Computed values

According to HSE06, AlB3N4 (P-43m, No. 215) (under uniaxial strain of -3% in the [111] direction) has a computed E_g (direct) of 4.813 eV.

According to ωB97X, NaSr2SbO (P4/mmm) has a computed E_g (direct) of 5.132 eV.

According to HSE06, SnSb2Te4 (R-3m) (+2.4% biaxial strain in the (0001) plane) has a computed E_g (direct) of 0.422 eV.

When unstrained Ta2O5 (Amm2) is measured, the band gap is 4.0 eV (powder, diffuse reflectance). According to HISS, B-tantalum(V) oxide (biaxial ε_∥ = -1%, (001) plane) has a computed E_g (direct) of 5.859 eV.

According to HSE03, GaIn3Sc3N7 (R3m, No. 160) ((0001)-plane biaxial strain: +1%, cell clamped out of plane) has a computed E_g (direct) of 1.848 eV.

At the r2SCAN0 level, K4Na2AsSb (P-6m2) shows a computed E_g (direct) of 1.630 eV.

At the DD-RSH-CAM level, BiHgKF6 (P-6, No. 174) shows a computed E_g (direct) of 7.360 eV.

At the HSE06 level, LiAg3TiSe4 (P-43m) shows a computed E_g (direct) of 2.561 eV and a hole eff. mass (directional harmonic avg.) of 0.590 mₑ.

According to HSE06, Mg2BaCs2S4 (C2/m, No. 12) has a computed E_g (direct) of 3.496 eV.

According to r²SCAN, HgMgTe2 (P3m1, No. 156) (at a pressure of 1 GPa) has a computed E_g (direct) of 0.675 eV.

According to HISS, Al3Ga4N7 (R3m, No. 160) has a computed E_g (direct) of 4.445 eV and a hole eff. mass (directional harmonic avg.) of 0.705 mₑ.

According to HSE06, Fr2ScInI6 (Fm-3m) has a computed E_g (direct) of 2.904 eV.

At the r²SCAN level, Ga5NP4 (I-4) shows a computed E_g (direct) of 1.854 eV.

At the TASK level, Sn2CdCaO6 (Imm2, No. 44) shows a computed E_g (direct) of 3.201 eV.

According to HISS, Hg2Cd3S4Se (R3m) (+3% biaxial strain in the (0001) plane, other dimensions held) has a computed E_g (direct) of 1.081 eV, an E_strain of 19.62 meV atom⁻¹ and an average in-plane normal stress (+ tensile, − compressive) of 3.805 GPa.

According to HSE06, InTlCl3 (R3, No. 146) (biaxial ε_∥ = +0.75%, (0001) plane) has a computed E_g (direct) of 3.099 eV.

At the r2SCAN0 level, Al3GaB2As6 (P3m1, No. 156) shows a computed E_g (direct) of 1.788 eV.

Measurements on AlGa2N3 (alloy, P63mc) find a band gap of 4.09 eV (film, photoluminescence peak). According to LC-ωPBE, AlGa2N3 (I-4m2, No. 119) (under uniaxial strain of +1.6% in the [110] direction) has a computed E_g (direct) of 9.202 eV.

At the HSE06 level, CsRb4H5 (R-3m, No. 166) shows a computed E_g (direct) of 3.666 eV.

According to HSE06+D3(BJ), GaInSSe (R3m, No. 160) has a computed E_g (direct) of 1.522 eV.

According to HISS+SOC, Sr3NF3 (P2_1/m, No. 11) has a computed E_g (direct) of 3.267 eV.

At the SCAN+rVV10 level, BiSbTe3 (P2/m, No. 10) (at a pressure of 0.5 GPa) (remark: doubtful: the gap is so narrow that the bands may be crossed or inverted) shows a computed E_g (direct) of 0.040 eV.

According to LDA, Ba2AgP (R3m) has a computed E_g (direct) of 0.988 eV.

According to r2SCAN+SOC, GaIn3P3Sb (R3m, No. 160) has a computed E_g (direct) of 0.247 eV.